InSn in C2/m, #12
functional: SevenNet-l3i5 (machine-learned potential)
enthalpy of formation: 0.02 eV per atom

ordered Hf0.2Zr0.8N in R-3m, #166
functional: DFT-PBEsol
enthalpy of formation: -1.97 eV per atom

BaFe2PAs in I4mm, #107
functional: DFT-r2SCAN
remark: doubtful: it includes the strain energy of another functional's geometry
enthalpy of formation: -0.55 eV per atom

β-Si3N4 in P63/m
functional: AM05
remark: doubtful: it includes the strain energy of another functional's geometry
enthalpy of formation: -1.25 eV per atom
lab value: formation enthalpy -1.226 eV/atom (powder, 298.15 K, fluorine combustion calorimetry)

GaInAlN3 in C2/m, #12
functional: optB88-vdW
enthalpy of formation: -0.51 eV per atom

lead monoxide in P4/nmm, #129, atomically thin sheet, layer count 1
functional: r²SCAN+rVV10
enthalpy of formation: -1.19 eV per atom

GeSb2S2Te2 in R3m, #160
functional: PET-OMat-S (machine-learned potential)
remark: doubtful: it includes the strain energy of another functional's geometry
enthalpy of formation: -0.11 eV per atom

β-gallium(II) selenide in P63/mmc, #194, atomically thin sheet, layer count 1
functional: rev-vdW-DF2
remark: doubtful: it includes the strain energy of another functional's geometry
enthalpy of formation: -0.52 eV per atom

Ba2CaPbO in P4/mmm, #123
functional: PW91
remark: doubtful: it includes the strain energy of another functional's geometry
enthalpy of formation: -1.40 eV per atom

MoCoSi in Pnma, #62
functional: DFT-PBEsol
remark: doubtful: it includes the strain energy of another functional's geometry
enthalpy of formation: -0.52 eV per atom

CdZrCSe in P3m1
functional: DFT-PBE
enthalpy of formation: 0.03 eV per atom

MgZnCd3O5 in Cm, #8
functional: DFT-PBEsol
enthalpy of formation: -1.41 eV per atom